With DFT (LDA), we obtain for L12 Cu3Ag an atomic volume of 12.3 Å³/atom.
When PdCu (Pm-3m) is measured, the volume is 13.34 Å³/atom (diffraction). With hybrid DFT (HSE06), we obtain for B2 PdCu (Pm-3m) an atomic volume of 13.5 Å³/atom.
Calculations on zinc-blende BeS (F-43m) (-1.5% biaxial strain in the (111) plane, other dimensions held) with DFT (r2SCAN) yield an E_strain of 5.461 meV atom⁻¹ and an average of the two in-plane principal stresses (tension taken as positive) of -4.029 GPa.
Calculations on antiperovskite Mg3NAs (Pm-3m) with hybrid DFT (HSE06) yield a computed minimum direct energy gap of 2.330 eV.
Calculations on monoclinic Sc4N2O3 (C2/m) with r²SCAN+D3(BJ)-ATM yield an ε_∞ (isotropic average) of 5.400 and a zero-frequency electronic refractive index (directional average) of 2.324.
With DFT (LDA), we obtain for tetragonal Ca3PdAg2 (P4/mmm) a formation energy from the elements of -0.44 eV/atom.
Calculations on trigonal In3BN3P (P3m1) (-2% biaxial strain in the (11-20) plane) with DFT (r2SCAN) yield a cell length a of 3.412 Å, a c-axis length of 11.28 Å, a D_calc of 6.142 g/cm^3, an average distance from each atom to its closest neighbor of 1.965 Å, a minimum distance from In to its nearest neighbors of 2.108 Å and a longest In bond length in the first coordination shell of 2.138 Å.
Calculations on rhombohedral ZnAlSbTe (R3m) with DFT (PBEsol) yield a computed bandgap of 1.12 eV.
With hybrid DFT (HSE06), we obtain for rhombohedral BaBiO3 (R-3) (+0.75% biaxial strain in the (11-20) plane) (remark: doubtful: the cells may differ in a second way, such as a distortion that only some of them made, so their differences needn't come from the stated change) a computed minimum direct energy gap of 2.027 eV and an E_strain of -0.523 meV atom⁻¹.
With WC, we obtain for Na2Li2CaP2 (R-3m) a formation energy from the elements of -0.73 eV/atom.
Calculations on tetragonal MgAlGaSnAs4 (I-4) (at 4 GPa) with hybrid DFT (HSE06) yield an atomic volume of 23.8 Å³/atom.
With DFT (PBEsol), we obtain for tetragonal HfV2WO10 (P4) a lowest zone-centre optic mode frequency (negative when imaginary) of 24.59 cm⁻¹.
With WC, we obtain for tetragonal HfPd2Cu (I4/mmm) a density of states within about 0.2 eV of the Fermi energy of 0.375 states/eV per atom and a mean Fermi speed of 5.395 10⁵ m/s.
Calculations on monoclinic TiPtSSe3 (Pm) with optB88-vdW (remark: without LO-TO splitting) yield a highest phonon wavenumber at q = 0 (without LO–TO splitting) of 402 cm⁻¹.
With HSE12, we obtain for tetragonal CdPt5As (P4/mmm) (on the lattice of CdPt5P) a computed bandgap of 0.00 eV.
Calculations on rhombohedral YNiAuZn (R3m) (+0.75% biaxial strain in the (0001) plane) with DFT (r2SCAN) yield an atomic volume of 18.4 Å³/atom.